Calculated properties

| compound | symmetry | case | method | remark | volume [Å³/atom] | measured |
|---|---|---|---|---|---|---|
| orthorhombic AlPt$_2$In intermetallic | Cmcm, #63 | - | HSE06 hybrid DFT | - | 17.3 | - |
| ZrHf2W | P4/mmm | - | PET-OMat-S (machine-learned potential) | - | 20.9 | - |
| trigonal Y$_3$AsTe$_2$ | P-3m1, #164 | (0001) in-plane biaxial strain of +1.5% | r2SCAN meta-GGA | - | 28.1 | - |
| tetragonal TaMo$_4$ intermetallic | I4/m, #87 | - | AM05 | - | 15.7 | - |
| 4H-SiC | P63mc | - | r2SCAN meta-GGA | - | 10.3 | SiC (R3m): volume 10.36 Å³/atom (diffraction) |
| orthorhombic Zr$_3$Co$_6$Al$_2$In intermetallic | Immm, #71 | - | r2SCAN+rVV10 | - | 14.2 | - |
| BeCu2SnSe4 | I-4 | - | SevenNet-0 (machine-learned potential) | - | 22.0 | - |
| trigonal Pt$_2$Al$_3$ intermetallic | P-3m1, #164 | - | r2SCAN+rVV10 | - | 15.8 | - |
| rhombohedral TiSiC$_2$ | R3m, #160 | - | SCAN+rVV10 | - | 11.6 | - |
| trigonal SrMgCu$_2$Hg$_2$ intermetallic | P-3m1, #164 | - | PET-OMAD-S (machine-learned potential) | - | 20.9 | - |
| tetragonal FeNi$_3$ intermetallic | I4/mmm, #139 | - | GGA-PBEsol | - | 10.6 | FeNi3 (Pm-3m): volume 11.14 Å³/atom (diffraction) |
| Li2CdSnSe4 | I-42m | - | vdW-DF-cx | - | 26.2 | Li2CdSnSe4 (Pna21): volume 25.80 Å³/atom (293 K, diffraction) |
| SrLa2O2F4 | I4/mmm | - | HSE06 hybrid DFT | - | 14.9 | - |
| tetragonal BeAg2TiS4 | I-42m, no. 121 | - | SevenNet-l3i5 (machine-learned potential) | - | 20.6 | - |
| orthorhombic TiMoNi intermetallic | Fmmm, #69 | - | SevenNet-l3i5 (machine-learned potential) | doubtful: it relaxed to a cell whose proportions differ from the given one's by over 8% | 14.3 | - |
| TiAg3S4 | P-43m | - | GGA-PBEsol | - | 25.9 | - |
| cubic TiOs$_2$Pb intermetallic | Fm-3m, #225 | - | HSE06 hybrid DFT | - | 16.0 | - |
| InP | P42/mnm | - | GGA-PBEsol | - | 26.8 | InP (F-43m): volume 25.41 Å³/atom (diffraction) |
| WRuCu2 | Ama2 | - | r2SCAN meta-GGA | - | 13.2 | - |
| rhombohedral SrNiMnZn intermetallic | R3m, #160 | - | MACE-MPA-0 (machine-learned potential) | - | 21.8 | - |
| rhombohedral KRhF$_6$ (potassium rhodium fluoride) | R-3, #148 | - | GGA-PBEsol | doubtful: two programs disagree under PBEsol | 19.2 | - |
| rhombohedral Hg$_4$STe$_3$ | R3m, #160 | - | PET-OMAD-S (machine-learned potential) | - | 32.2 | - |
| tetragonal ScCuTe$_2$ (scandium copper telluride) | P-42$_1$m, #113 | - | optB88-vdW | - | 25.2 | - |
| trigonal InSBr | P3m1, #156 | - | r2SCAN+D3(BJ) | - | 26.2 | - |
| cubic LiNbRhGa intermetallic | F-43m, #216 | - | r2SCAN meta-GGA | - | 14.2 | - |
| monoclinic Mg$_2$NbO$_3$ (magnesium niobium oxide) | C2/m, #12 | - | HSE06 hybrid DFT | - | 9.9 | - |
| tetragonal Ge$_5$C | I-4m2, #119 | - | GGA-PBEsol | - | 18.8 | - |
| tetragonal MgV$_2$Ga$_4$ intermetallic | I4/mmm, #139 | - | PET-OMAD-S (machine-learned potential) | - | 15.2 | - |
| tetragonal LaCo$_2$Al$_2$B (lanthanum cobalt aluminum boride) | P4/mmm, #123 | - | PET-OMat-S (machine-learned potential) | - | 15.4 | - |
| monoclinic Al$_2$S$_3$ (aluminum sulfide) | Cc, #9 | - | PBE0 | - | 22.0 | - |
| cubic Li$_3$TaSe$_4$ (lithium tantalum selenide) | P-43m, #215 | - | rSCAN | - | 31.1 | - |
| orthorhombic MgScTiCSn | Pmmm, #47 | - | HSE03 | - | 16.7 | - |